HfZrGeSi3N8 (Pm) by r²SCAN+D3(BJ) => mean electronic relative permittivity 5.319, long-wavelength refractive index (mean over directions) 2.306
In2AlPAs2 (Pm) by GGA-PBEsol => computed band gap 0.4 eV
rhombohedral Bi2Te2S (R-3m), two-dimensional crystal, 3-layer slab by PBE+D3(BJ) => electron effective mass 0.08 electron masses
(100)-oriented orthorhombic AlB2N3 surface (Imm2), 5.5 Å thick film by GGA-PBE => surface energy 1.7 J/m²
(11-20)-oriented trigonal ordered GaP0.5As0.5 surface (P3m1), 3.9 Å thick film by LDA => ionization energy 5.7 eV
trigonal Zn6S2Se3Te (P3m1), P(Se) defect (site 1 of 3), 1 of 9 replaced by r²SCAN => substitution energy 1.8 eV
rhombohedral ordered Cd0.8Zn0.2Te (R3m) by r²SCAN => electron effective mass 0.10 electron masses
orthorhombic Si3GeSn2 (Imm2) by PET-OMAD-S (machine-learned potential) => elastic Debye temperature 303.7 K
trigonal MnNiTe2 (manganese nickel telluride) (P-3m1), (10-10) slab, 3.5 Å thick film by GGA-PBE => mean distance to the nearest neighbour 2.678 Å, distance between the film's outermost nuclei 2.225 Å, shortest distance between two atoms 2.632 Å
HfSSe, neutral V(Hf) defect in a sheet, periodic cell with 36 atoms by GGA-PBEsol => electron affinity 6.1 eV
Nb2CS2, two-dimensional crystal by LDA => lattice constant a 3.222 Å, height between the outermost atoms 5.619 Å
(111)-oriented delta-TiH2 surface, 5.1 Å thick film by r²SCAN => density of states within about 0.2 eV of the Fermi level 0.596 states/eV per atom
NiAl, (110) film, about 12 Å thick, with Sn for the outermost Al by revPBE => computed band gap 0.0 eV
Sb2S3 (R-3m), sheet, 2 layers by PBE+D3(BJ) => computed band gap 0.5 eV; vs expt.: bulk Sb2S3 (orthorhombic stibnite, Pnma): band gap = 1.7 eV (single crystal, optical absorption)
L12 Pd3Pt, neutral Pd(Pt) defect, periodic cell with 32 atoms by rSCAN => density of states within about 0.4 eV of the Fermi level 1.487 states/eV per atom
trigonal ordered Hf0.5Zr0.5S1.5Te0.5 (P3m1), As(S) defect (site 3 of 3), dopant: As, 8.33% by PBE+D3(BJ) => lattice constant a 3.668 Å, lattice constant c 11.85 Å, mean distance from the doped site to its 3 nearest neighbours 2.676 Å, change in volume per atom -1.170 %
monoclinic InSe (C2/m), two-dimensional crystal, 1 ML by r²SCAN+D3(BJ) => electron affinity 3.6 eV; vs expt.: InSe (layered, R3m): electron affinity = 4.45 eV (few layers)
(110)-oriented B1 NaI surface, 6.8 Å thick film by PET-OMat-S (machine-learned potential) => surface energy 0.2 J/m²
intermetallic TiAl2, film with its surfaces parallel to the (001) planes, ~12 Å thick by r²SCAN => density of states within about 0.2 eV of the Fermi level 0.417 states/eV per atom
WMoSeTe3 (P3m1), As substituting for Te (site 2 of 3), 1 in 12 by LDA (remark: doubtful) => net spin moment of the cell 0.000 μB, largest spin moment on one atom 0.000 μB
TiSnS4 (Imma), (110) surface, 7.5 Å film by HSE03 => computed smallest direct gap 1.206 eV
(010)-oriented monoclinic ordered Hf0.5Zr0.5O2 surface (P21/c), 9.7 Å thick film by HSE06@PBE => computed smallest direct gap 6.057 eV
hexagonal Y3ScB8 (yttrium scandium boride) (P6/mmm) by rSCAN => density of states within about 0.4 eV of the Fermi level 0.294 states/eV per atom
ordered Sn0.5Si0.5O2, film with its surfaces parallel to the (010) planes, approximately 9 Å in thickness, {100}-oriented in the parent tetragonal frame, selenium in place of the outermost oxygen by HSE => ionization energy 6.0 eV